[SevenNet-l3i5+D3(BJ) (machine-learned potential)] LiAg7O4 in C2/m, +1.5% biaxial strain in the (100) plane (remark: doubtful: it relaxed to a cell whose proportions differ from the given one's by over 8%): strain energy = 0.654 meV per atom, mean in-plane stress σ∥ (positive = tensile) = 0.455 GPa
[r²SCAN] CsCl-type GaIr (remark: without LO-TO splitting): top zone-centre optical mode = 173 cm-1
[LDA] manganese monotelluride in P6_3/mmc, ε_biax = +1.2% in the (0001) plane: atomic volume = 22 Å3/atom [experiment: unstrained MnTe (Fm-3m): volume = 26.73 Å³/atom (diffraction)]
[GGA-PBEsol] fct PtCo: formation energy = -0.1 eV/atom